In experiments on CrPO4 (Cmcm), the ordered moment is 2.55 μB (for Cr, 5 K, powder neutron diffraction). When β-chromium phosphate is calculated with DFT (LDA) (remark: not the ground state), the largest on-site spin moment is 2.350 μ_B. In the lab, YN (Fm-3m) shows a smallest direct gap of 1.45 eV (powder, optical absorption edge). We ran DFT-HSE06 on B1 yttrium nitride and found that its calculated lowest direct band-gap energy E_dir is 1.592 eV. When GaAlO3 (R32, rhombohedral) (+1.2% uniaxial deformation along [0001]) is calculated with DFT-PBE, the average Poisson strain is -0.237 %. We ran DFT-PBE on WAl (P4/mmm, tetragonal) (remark: doubtful: the cell is unstable against strain in DFT) and found that its elastic constant C11 is 426.0 GPa, its elastic constant C12 is 69.98 GPa, its elastic constant C13 is 115.9 GPa, its elastic constant C33 is 302.6 GPa and its elastic constant C44 is 78.98 GPa. We ran PBE+D3(BJ) on Ga2SeS (P3m1, trigonal) (-1% uniaxial deformation along [11-20]) and found that its effective mass of electrons is 0.18 m_0. We ran WC on Ba2InNbO6 (P4/mmm) and found that its effective mass of electrons is 0.43 m_0. When scandium aluminate (Cm, monoclinic) (under biaxial strain of -1% in the (100) plane) is calculated with DFT-PBE, the calculated E_gap is 3.87 eV. When titanium monosilicide (Cmmm, orthorhombic) is calculated with DFT-PBEsol, the lowest ω_opt(Γ) (< 0 if imaginary) is 151.9 1/cm.